Within PBE, R8 Si (R-3) (+2% biaxial strain in the (0001) plane, other dimensions held) is found to have an E_strain of 9.310 meV per atom and an average of the two in-plane principal stresses (tension taken as positive) of 3.953 GPa.
Within PBEsol, HfCoNiSi2 (Cmme, #67) is found to have a near-Fermi-level density of states (DOS, window half-width ≈ 0.4 eV) of 0.578 states/eV per atom and a ΔE relative to the Cccm configuration of -0.913 meV per atom.
fluorite CdF2 (Fm-3m) was studied in PBEsol, where its electron effective mass equals 0.37 m0. In the lab, it shows an electron mass of 0.4 m_e.
Within PBEsol, Sn3Zn2CdS3Se3 (P31m, #157) is found to have a formation energy from the elements of -0.40 eV atom⁻¹.
Pb3Ti2SnO9 (Cm, #8) was studied in HSE06, where its theoretical lowest direct bandgap equals 3.972 eV.
Within HSE06, calcium titanium trioxide (P4mm, #99) is found to have a theoretical band gap of 3.78 eV. Measurements on CaTiO3 (perovskite, Pnma) find a band gap of 3.56 eV.
Within PBE, cubic Na3SbSe4 (I-43m) is found to have a cell volume per atom of 27.1 Å^3/atom. Measurements on it find a volume of 26.38 Å³/atom (diffraction).
zinc-blende InAs (F-43m) (-2.4% biaxial strain in the (001) plane, other dimensions held) was studied in PET-OMAD-S+D3(BJ) (machine-learned potential), where its E_strain equals 13.10 meV per atom and its average of the two in-plane principal stresses (tension taken as positive) equals -3.420 GPa.